With r²SCAN+rVV10, we obtain for zinc-blende copper(I) iodide a longitudinal sound speed of 3.39 km s⁻¹, a speed of sound (shear) of 1.62 km s⁻¹ and a Debye temperature T_D of 179 K. Measurements on it find a longitudinal speed of sound of 2.797 km/s (zincblende, single crystal, 300 K, Hill average of single-crystal constants, ultrasonic pulse) and a Debye temperature of 181 K (zincblende).
With revPBE, we obtain for barium nickel tungstate (Ba2NiWO6) (Fm-3m, cubic) a longitudinal sound speed of 5.13 km s⁻¹, a speed of sound (shear) of 2.82 km s⁻¹ and a Debye temperature T_D of 387 K.
Calculations on platinum diarsenide (PtAs2) (Pa-3, cubic) with LAK yield a longitudinal sound speed of 4.99 km s⁻¹, a speed of sound (shear) of 3.03 km s⁻¹ and a Debye temperature T_D of 372 K. In the lab, it shows a Debye temperature of 325 K (approximate).
With optB86b-vdW, we obtain for gold (Au) a longitudinal sound speed of 3.15 km s⁻¹, a speed of sound (shear) of 1.06 km s⁻¹ and a Debye temperature T_D of 137 K. In the lab, Au (Fm-3m) shows a longitudinal speed of sound of 3240 m/s, or 3.24 km/s (293 K, hard drawn), a transverse speed of sound of 1.2 km/s (polycrystal, 295 K) and a Debye temperature of 170 K (fcc, 298 K).
With SCAN, we obtain for PtHg2 (P4/mmm, tetragonal) a longitudinal sound speed of 3.07 km s⁻¹, a speed of sound (shear) of 1.36 km s⁻¹ and a Debye temperature T_D of 159 K. As measured, it has a Debye temperature of 167 K (tetragonal, from recoil-free fraction, two-phase HgPt + Hg2Pt sample, 199Hg Mössbauer spectroscopy).
With rVV10, we obtain for AlB2-type MnB2 (P6/mmm) a longitudinal sound speed of 9.08 km s⁻¹, a speed of sound (shear) of 5.42 km s⁻¹ and a Debye temperature T_D of 895 K. Experimentally, it has a Debye temperature of 630 K (calorimetric, low-temperature heat capacity).
Calculations on rock-salt NbC (Fm-3m) with r²SCAN+D3 yield a longitudinal sound speed of 8.86 km s⁻¹, a speed of sound (shear) of 5.31 km s⁻¹ and a Debye temperature T_D of 780 K. As measured, it has a Debye temperature of 740 K (NaCl type, from elastic constants).
Calculations on hexagonal Sc3In (P63/mmc) with rev-vdW-DF2 yield a longitudinal sound speed of 5.12 km s⁻¹, a speed of sound (shear) of 2.96 km s⁻¹ and a Debye temperature T_D of 346 K. Measurements on it find a Debye temperature of 343 K (from elastic constants, sound velocity).
Calculations on CsCl-type TmCd (Pm-3m, cubic) with rVV10 yield a longitudinal sound speed of 3.27 km s⁻¹, a speed of sound (shear) of 1.72 km s⁻¹ and a Debye temperature T_D of 189 K.
With GGA-PBEsol, we obtain for rock-salt hafnium nitride a longitudinal sound speed of 6.01 km s⁻¹, a speed of sound (shear) of 3.43 km s⁻¹ and a Debye temperature T_D of 498 K. When HfN (Fm-3m) is measured, the Debye temperature is 421 K (B1, calorimetric, computed per mole of metal atoms, not per mole of all atoms, low-temperature specific heat).
With GGA-PBEsol, we obtain for 1T-NiTe2 (P-3m1) a longitudinal sound speed of 3.70 km s⁻¹, a speed of sound (shear) of 2.02 km s⁻¹ and a Debye temperature T_D of 235 K.
With r²SCAN, we obtain for chromium tetraphosphide (CrP4) (C2/c, monoclinic) a longitudinal sound speed of 7.30 km s⁻¹, a speed of sound (shear) of 4.56 km s⁻¹ and a Debye temperature T_D of 574 K.